Hg3Zn3Ga2 [Amm2]; MACE-MPA-0 (machine-learned potential) (remark: without LO-TO splitting); highest zone-center phonon: 138 cm⁻¹
GaTe, two-dimensional crystal; MS2 (remark: without LO-TO splitting); highest zone-center phonon: 291 cm⁻¹
ZrHfSiGe [Pmmm]; PET-OMat-S (machine-learned potential) (remark: without LO-TO splitting); highest zone-center phonon: 330 cm⁻¹
ScNbO4 [P-4m2]; PET-OMat-S (machine-learned potential) (remark: without LO-TO splitting); highest zone-center phonon: 629 cm⁻¹
In2GaAsSb2 [P3m1], +2% uniaxial strain along [1-100]; PET-OMat-S (machine-learned potential) (remark: without LO-TO splitting); highest zone-center phonon: 197 cm⁻¹
CdI2-type HfSe2, +1% biaxial strain in the (0001) plane, other dimensions held; vdW-DF2 (remark: without LO-TO splitting); highest zone-center phonon: 191 cm⁻¹
SiGe [Pmma], +5.4% shear strain between [010] and [100]; PBE (remark: without LO-TO splitting); highest zone-center phonon: 466 cm⁻¹; vs experimental value: Si0.5Ge0.5 (diamond-type random alloy, Fd-3m): highest zone-centre phonon = 490 cm⁻¹ (film, 300 K, Raman scattering)
AgCu3Ru2S6 [C2/m]; PET-OMAD-S (machine-learned potential) (remark: without LO-TO splitting); highest zone-center phonon: 422 cm⁻¹
Ag6AlSb [Pmm2]; PET-OMAD-S (machine-learned potential) (remark: without LO-TO splitting); highest zone-center phonon: 215 cm⁻¹
GeSi7 [Amm2], +1% uniaxial strain along [001]; Tersoff (force field) (remark: without LO-TO splitting); highest zone-center phonon: 526 cm⁻¹
L12 ZrIr3, +1% biaxial strain in the (001) plane, other dimensions held; MACE-MPA-0 (machine-learned potential) (remark: without LO-TO splitting); highest zone-center phonon: 180 cm⁻¹
Mo2S2SeTe [P3m1], +1% uniaxial strain along [0001]; PBE+D3(BJ) (remark: without LO-TO splitting); highest zone-center phonon: 444 cm⁻¹
Cd2ZnSeTe2 [P3m1]; Stillinger-Weber (force field) (remark: without LO-TO splitting); highest zone-center phonon: 292 cm⁻¹
Al4PAsSb2 [Cm], +1% biaxial strain in the (100) plane; PBEsol (remark: without LO-TO splitting); highest zone-center phonon: 404 cm⁻¹
monoclinic InSe [C2/m]; PET-MAD-S 1.6+D3(BJ) (machine-learned potential) (remark: without LO-TO splitting); highest zone-center phonon: 227 cm⁻¹; vs experimental value: InSe (gamma (layered), R3m): highest zone-centre phonon = 227 cm⁻¹ (Raman)
CdZnO2 [R3m]; LDA (remark: without LO-TO splitting); highest zone-center phonon: 563 cm⁻¹
MgLi2SiS4 [Pmn21]; PBE (remark: without LO-TO splitting); highest zone-center phonon: 520 cm⁻¹
Cu2MgSiO4 [P-3m1]; rigid-ion Morse (force field) (remark: without LO-TO splitting); highest zone-center phonon: 1089 cm⁻¹
ScTiTaO6 [P42nm]; PBE (remark: without LO-TO splitting); highest zone-center phonon: 805 cm⁻¹
Pt2HgTe3 [P-3m1]; MACE-MPA-0 (machine-learned potential) (remark: without LO-TO splitting); highest zone-center phonon: 179 cm⁻¹
AgAl3 [Pm-3m]; EAM (force field) (remark: without LO-TO splitting); highest zone-center phonon: 273 cm⁻¹
Ga2GeSiO7 [Cm]; MACE-MPA-0 (machine-learned potential) (remark: without LO-TO splitting); highest zone-center phonon: 1001 cm⁻¹
Hg4SSeTe2 [P3m1]; Stillinger-Weber (force field) (remark: without LO-TO splitting); highest zone-center phonon: 323 cm⁻¹
HfSnO4 [Cmmm], -1.5% uniaxial strain along [010], other dimensions held; PET-MAD-S 1.6 (machine-learned potential) (remark: without LO-TO splitting); highest zone-center phonon: 800 cm⁻¹
TaNb3As2P2 [Cm], -2.4% uniaxial strain along [010], other dimensions held; PBE (remark: without LO-TO splitting); highest zone-center phonon: 395 cm⁻¹
B2PN [P-4m2]; LDA (remark: without LO-TO splitting); highest zone-center phonon: 917 cm⁻¹
Ca3TaCAs2 [P-6m2]; MACE-MPA-0 (machine-learned potential) (remark: without LO-TO splitting); highest zone-center phonon: 417 cm⁻¹
PtNi3Cu2Al4 [P3m1]; PET-OMat-S (machine-learned potential) (remark: without LO-TO splitting); highest zone-center phonon: 379 cm⁻¹
CsCl-type ScAl; PBEsol+U (remark: without LO-TO splitting); highest zone-center phonon: 291 cm⁻¹
Cu2AgIn [F-43m], on the lattice of Li2AgIn; PBEsol (remark: without LO-TO splitting); highest zone-center phonon: 134 cm⁻¹
HgZnSe2 [R3m], +1% biaxial strain in the (0001) plane; Stillinger-Weber (force field) (remark: without LO-TO splitting); highest zone-center phonon: 314 cm⁻¹
V6FePd [Pm-3]; SevenNet-l3i5 (machine-learned potential) (remark: without LO-TO splitting); highest zone-center phonon: 251 cm⁻¹